Computed values

## Co2FeCl7 in P1
r2SCAN+U results
mean atomic volume: 23.2 Å3/atom

## tetragonal Ba2OTe in P4/nmm, no. 129
r2SCAN+rVV10 results
crystal density: 5.48 g/cc
E_compound − E_competing phases: -47 meV per atom
cohesive energy: 4.97 eV per atom

## monoclinic K3BAs2 in C2/c, no. 15
DFT (PBE) results
crystal density: 2.41 g/cc
E_compound − E_competing phases: 8 meV per atom
cohesive energy: 2.82 eV per atom
experimental value: density 2.468 g/cm³ (monoclinic, calculated from X-ray cell)

## hexagonal Al2Mg3Y3Si in P-62m, no. 189
r2SCAN meta-GGA results
E_form: -0.40 eV per atom

## tetragonal AcOCl in P4/nmm, no. 129
rev-vdW-DF2 results
crystal density: 7.25 g/cc
E_compound − E_competing phases: -227 meV per atom
experimental value: density 7.23 g/cm³ (298 K)

## UIrPtSi2 in P4/nmm
r2SCAN meta-GGA results
magnetization M: 0.00 μ_B/atom

## Ba2CuUO6 in I4/m
r2SCAN meta-GGA results
calculated bandgap energy: 1.28 eV

## orthorhombic CuLuBaTeS2 in Cmcm, no. 63
HSE06 hybrid DFT results
magnetization M: 0.00 μ_B/atom

## monoclinic PtLi2S3 in C2/m, no. 12
r2SCAN meta-GGA results
mean atomic volume: 16.5 Å3/atom

## hexagonal BiLiNa2 in P63/mmc, no. 194
r2SCAN+rVV10 results
mean atomic volume: 26.8 Å3/atom

## monoclinic NaBe(CO3)(OH) in P21, no. 4
DD-r2SCANH results
excess of the smallest direct bandgap over the fundamental bandgap at the DD-r2SCANH level: 0.52 eV

## tetragonal AlInPt4Sc2 in P4/mmm, no. 123
DFT (PBE) results
crystal density: 12.25 g/cc
E_compound − E_competing phases: 8 meV per atom
cohesive energy: 5.53 eV per atom
total density of states (TDOS) at E_F: 0.48 per eV per atom

## rhombohedral PdRh3Mn3Hf in R3m, no. 160
r2SCAN meta-GGA results
maximum on-site magnetic moment: 4.07 μ_B
volume magnetization μ_0M: 1.36 T
absolute value of the spin polarization at E_F: 36 %
energy of the lowest non-ferromagnetic order relative to the ferromagnetic state: 15.3 meV per magnetic atom

## CsFeNbO4 in I-4
DFT (PBE) results
magnetization M: 0.57 μ_B/atom

## orthorhombic SnYLi in Pnma, no. 62
DFT (PBE) results
E_form: -0.69 eV per atom

## VCo2Ga5 in P42/m, transition: Néel
PBE linear response results
θ_CW (linear response): 191 K
energy width of the spin-wave dispersion from a linear-response (LR) calculation: 112 meV
spin-wave velocity v_sw from linear-response theory: 20.4 km s⁻¹

## orthorhombic VCrO4 in Cmcm, no. 63
r2SCAN+U results
specific capacity Q at full Li insertion: 154 mAh/g
mean potential for lithium intercalation: 2.26 V

## orthorhombic TaZnO3F in Amm2, no. 38
r2SCAN meta-GGA results
magnetization M: 0.00 μ_B/atom

## hexagonal LiNa2As in P63/mmc, no. 194
r2SCAN+rVV10 results
mean atomic volume: 21.2 Å3/atom

## rhombohedral Al3ScO6 in R3, no. 146
r2SCAN meta-GGA results
E_form: -3.40 eV per atom

## CaC2-type LuC2 in I4/mmm, no. 139
r2SCAN meta-GGA results
shear modulus: 50.9 GPa
Young's modulus: 135 GPa

## K2PdBr3F3 in P3m1
r2SCAN+rVV10 results
calculated bandgap energy: 1.08 eV

## tetragonal CoMo2B2 in P4/mbm, no. 127
r2SCAN meta-GGA results
mean atomic volume: 10.3 Å3/atom

## triclinic Mg4S5O18 in P-1, no. 2
r2SCAN+rVV10 results
crystal density: 2.95 g/cc
cohesive energy: 4.76 eV per atom

## tetragonal NaScC2O6 in P-4m2, no. 115
r2SCAN meta-GGA results
crystal density: 1.92 g/cc
cohesive energy: 5.91 eV per atom

## trigonal MnNiS2 in P-3m1, no. 164
r2SCAN meta-GGA results
maximum on-site magnetic moment: 4.16 μ_B
volume magnetization μ_0M: 0.57 T

## hexagonal PbS in P63/m, no. 176
DFT (PBE) results
mean atomic volume: 38.5 Å3/atom
experimental value: PbS (Fm-3m): volume 26.15 Å³/atom (diffraction)

## Rb2SbCl6 in C2/m
HSE06 hybrid DFT results
calculated bandgap energy: 0.76 eV

## SrMnSi2O6 in Imm2
r2SCAN+U results
mean atomic volume: 9.3 Å3/atom

## LiMnRuBr6 in P312
r2SCAN+U+rVV10 results
maximum on-site magnetic moment: 4.53 μ_B
volume magnetization μ_0M: 0.20 T
energy of the lowest non-ferromagnetic order relative to the ferromagnetic state: 2 meV per magnetic atom

## rhombohedral Bi2Ge2PoTe4 in R3m, no. 160
r2SCAN+D4 results
exfoliation energy: 20.2 meV/Å²

## TaWTe in P4/nmm
r2SCAN+rVV10 results
mean atomic volume: 20.6 Å3/atom